Simulation summary

When Mg4TaVAs6 [Cm] is calculated with PET-OMAD-S (machine-learned potential), the enthalpy of formation is -0.18 eV per atom. When Ag2Cu2LaMg [No. 164] (at the lattice parameters of MgLaAg2Zn2) is calculated with HSE (remark: without LO-TO splitting), the maximum zone-center phonon frequency (no LO-TO splitting) is 200 cm^-1. When AuInIrZr [No. 216] is calculated with optB88-vdW, the lowest q = 0 optical phonon frequency ν_opt (minus sign if imaginary) is 60.74 cm^-1. When C2Ge5Pb [No. 25] is calculated with GFN1-xTB (tight binding), the volume per atom is 19.4 Å3/atom. When MgMoO4 [No. 14] is calculated with GGA-PBEsol, the enthalpy of formation is -2.29 eV per atom. Experiment gives MgMoO4 (C2/m) a formation enthalpy of -329.9 kcal/mol, or -2.384 eV/atom (298 K). We ran r²SCAN on Ag8Al [No. 139] (remark: without LO-TO splitting) and found that its maximum zone-center phonon frequency (no LO-TO splitting) is 194 cm^-1. We ran r2SCAN+D3(BJ) on SSe5Zr3 [No. 156] (under biaxial strain of +1% in the (0001) plane) and found that its lowest q = 0 optical phonon frequency ν_opt (minus sign if imaginary) is 20.99 cm^-1. We ran HSE on wurtzite AlSb [P63mc] and found that its theoretical energy band gap is 1.59 eV. Experiment gives AlSb (zincblende, F-43m) a band gap of 1.62 eV. When YCu2Al [R-3m] is calculated with PET-MAD-S 1.6 (machine-learned potential), the K0 is 78 GPa. When HfSe10V4 [No. 164] is calculated with r2SCAN+rVV10, the volume per atom is 21.3 Å3/atom. When Al4As3N [No. 38] is calculated with HSE (remark: without LO-TO splitting), the maximum zone-center phonon frequency (no LO-TO splitting) is 561 cm^-1. We ran HSE06+BSE on Al5BN6 [No. 157] (+3% uniaxial deformation along [0001], cell otherwise fixed) and found that its n at 589 nm including e–h interaction is 2.180. We ran DFT-LDA on InCu3 [P-6m2] and found that its average Fermi velocity is 8.419 10⁵ m/s. We ran WC on YScIn2N4 [P2/m] and found that its me* is 0.23 mₑ. When Cu2Ni3Y [No. 191] (under biaxial strain of -0.75% in the (0001) plane) is calculated with GGA-PBEsol, the DOS within ~0.2 eV of EF is 0.674 states/eV per atom, the strain energy Es is 1.375 meV/atom and the average in-plane normal stress (+ tensile, − compressive) is -2.243 GPa. We ran PET-MAD-S 1.6 (machine-learned potential) on HgZn2STe2 [I-4m2] and found that its max. Γ phonon freq. (computed cell) is 254.6 cm^-1. When chalcopyrite CuInSe2 [I-42d] (+2.4% biaxial strain in the (110) plane) is calculated with GGA-PBEsol, the strain energy Es is 8.859 meV/atom and the average in-plane normal stress (+ tensile, − compressive) is 2.441 GPa. We ran MACE-MPA-0 (machine-learned potential) on CdMn2O6Zr [No. 146] and found that its volume per atom is 12.1 Å3/atom. When NiAg2Si [I-4m2] is calculated with vdW-DF-cx (remark: doubtful: it includes the strain energy of another functional's geometry), the enthalpy of formation is 0.12 eV per atom. When AlBaSnZn2 [No. 42] is calculated with PET-OMat-S (machine-learned potential), the volume per atom is 24.8 Å3/atom. We ran GGA-PBEsol on Al5As3P2 [No. 44] and found that its volume per atom is 21.8 Å3/atom. When LiNa2S3SbSe [No. 8] is calculated with r²SCAN, the enthalpy of formation is -0.92 eV per atom. We ran GGA-PBEsol on rock-salt GaN [Fm-3m] and found that its K0 is 232 GPa. When it is measured, the bulk modulus is 208 GPa (NaCl type, high-pressure phase, equation-of-state fit, high-pressure X-ray diffraction). When CuAu-ordered CuInS2 (under biaxial strain of +1% in the (001) plane) is calculated with HSE (remark: without LO-TO splitting), the maximum zone-center phonon frequency (no LO-TO splitting) is 305 cm^-1. When unstrained CuInS2 (I-42d) is measured, the highest zone-centre phonon is 328 cm⁻¹ (infrared spectroscopy). We ran vdW-DF3-opt1 on As2CsMg4P [No. 123] (under biaxial strain of -1% in the (100) plane) and found that its strain energy Es is 1.218 meV/atom and its average in-plane normal stress (+ tensile, − compressive) is -0.751 GPa. When CdO [No. 225] is calculated with GGA-PBEsol, the volume per atom is 13.0 Å3/atom. Experimentally, CdO (Fm-3m) has a volume of 12.95 Å³/atom (diffraction). When InOY2 [No. 166] is calculated with SevenNet-l3i5 (machine-learned potential), the K0 is 100 GPa. We ran PET-OMAD-S (machine-learned potential) on GaHf3Rh6Zn2 [No. 71] (remark: without LO-TO splitting) and found that its maximum zone-center phonon frequency (no LO-TO splitting) is 201 cm^-1. We ran HSE on Cl6In2LaRb [No. 146] and found that its theoretical energy band gap is 4.43 eV. When Ga2Ir2MgY [No. 164] (under biaxial strain of +2% in the (0001) plane) is calculated with r²SCAN, the unit-cell parameter a is 4.402 angstrom, the c-axis lattice parameter is 6.410 angstrom, the ρ is 9.832 g/cm^3, the average nearest-neighbor distance is 2.688 angstrom, the shortest bond length from Ir to its first coordination sphere is 2.549 angstrom and the longest Ir–neighbour distance in the first coordination sphere is 2.807 angstrom. When Cd2MgNd [No. 225] is calculated with PBEsol+U (remark: doubtful: the run may have ended in a false, metastable or unconverged electronic or spin state), the net magnetization is 1.01 Bohr magnetons per atom. We ran PET-OMAD-S (machine-learned potential) on Ge3Pb2Sn3 [No. 160] and found that its single-crystal elastic constant C44 is 16.21 GPa, its Voigt-Reuss-Hill Poisson ratio ν_VRH is 0.307, its longitudinal wave velocity of the polycrystalline aggregate is 3.209 km s⁻¹, its speed of sound (shear waves, polycrystal) is 1.692 km s⁻¹ and its Debye temperature from elastic constants is 178.1 K.